Calculated properties

Y3RuO7 (space group C2221) | r2SCAN | volume per atom 12.9 Å3/atom
Ga1 N3 O1 Sr4 (space group #61) | r2SCAN | volume per atom 17.7 Å3/atom; vs experiment: volume 18.52 Å³/atom (150 K, diffraction)
Bi3 Se2 Te2 (space group #166) | r2SCAN+rVV10 | volume per atom 31.7 Å3/atom
magnesium orthovanadate (space group #166) | r2SCAN | volume per atom 10.9 Å3/atom
SrMnO3 (space group Pm-3m) | r2SCAN+U | volume per atom 11.0 Å3/atom; vs experiment: SrMnO3 (P63/mmc): volume 11.64 Å³/atom (diffraction)
CuAlTe2 (space group I-42d) | r2SCAN | volume per atom 27.4 Å3/atom
Na2ZnO2 (space group P21/c) | r2SCAN | volume per atom 12.9 Å3/atom
olivine-type lithium tetrachlorozincate | r2SCAN | volume per atom 20.4 Å3/atom; vs experiment: volume 20.68 Å³/atom (diffraction)
Fe1 Pt2 (space group #139) | r2SCAN | volume per atom 14.4 Å3/atom
chalcopyrite zinc silicon phosphide (space group #122) | r2SCAN | volume per atom 18.9 Å3/atom
Al2 Cd5 Te8 (space group #119) | HSE06 | volume per atom 34.0 Å3/atom
C1 Ge3 Y5 (space group #193) | r2SCAN | volume per atom 22.6 Å3/atom